First-principles data

Crystal	Space group	Case	Functional	Remark	Atomic volume [Å^3/atom]	lab value
TeO2	#46	-	MACE-MPA-0+D3(BJ) (machine-learned potential)	-	17	TeO2 (P41212): volume 14.66 Å³/atom (diffraction)
TiZrSe4	#10	-	HSE06+D3(BJ)	-	22	volume 23.13 Å³/atom (diffraction)
NiTa2F12	P-1	-	r2SCAN+rVV10	-	13	-
Nb3WMo3	Fmm2	-0.75% uniaxial strain along [010]	r²SCAN	-	17	-
ZnMg2As2	#72	-3% uniaxial strain along [001]	r²SCAN	-	20	-
FeZn2Al6	P-62m	-	PET-OMat-S (machine-learned potential)	-	15	-
BaAg2AlSe4	I-42m	-	r²SCAN	-	26	-
NiPtBa2O6	#225	-	r2SCAN-L	-	13	-
CoPt7	#139	-	EAM (force field)	not the ground state	14	-
RbCs3O2	#115	-	SevenNet-l3i5 (machine-learned potential)	-	31	-
Mo4WNb2	#42	-	r²SCAN	-	16	-
CdCsSb	#186	-	PBEsol	-	44	-
WV2O6	C2	spins alternating (110) planes	PBEsol	-	20	WV2O6 (P42/mnm): volume 10.55 Å³/atom (diffraction)
Kr	#225	at 4 GPa	LDA	-	29	-
Ti	Pm-3n	-	AM05	-	17	Ti (P63/mmc): volume 17.66 Å³/atom (diffraction)
WCuS4	#13	at 2 GPa	WC	-	16	-
C30H32N2O2	P-1	at 3 GPa	PET-MAD-S 1.6+D3(BJ) (machine-learned potential)	-	7	C30H32N2O2 (P-1) at ambient pressure: volume 9.14 Å³/atom (293 K, diffraction)
Al2In3N4As	#44	+0.8% biaxial strain in the (001) plane	GAM	-	16	-
Ga4NP3	#156	at 12 GPa	r²SCAN	-	16	-
alpha-O	-	at 1.5 GPa	HSE06+D3	-	16	-
HfSi3Se8	#12	-	r²SCAN	-	22	-
InAlGa4N6	#65	-	r²SCAN	-	10	-
La2Si2O7	#12	-	HSE06	-	15	La2Si2O7 (P-1): volume 13.17 Å³/atom (diffraction)
NaCdI3	R-3	+1% biaxial strain in the (0001) plane	HSE06	-	38	-
AlB4NP4	#160	at 20 GPa	HISS	-	10	-
Mo2BaO5	#12	-	r²SCAN	-	13	-
Mo2Ta4ZrHfC6	#6	-0.75% biaxial strain in the (010) plane	r²SCAN	-	12	-
Ga2AlNi3Gd3	#38	-	PBEsol	-	18	-
BaSiO3	#19	at 6 GPa	rigid-ion Morse (force field)	-	14	-
AgCo7	P-6m2	-	HSE06	doubtful: the cell isn't fully relaxed	13	-
Al2Ti6C	#225	-	r²SCAN	-	16	-
Al7NiRh2Ru4	#12	at 9 GPa	HSE06	-	12	-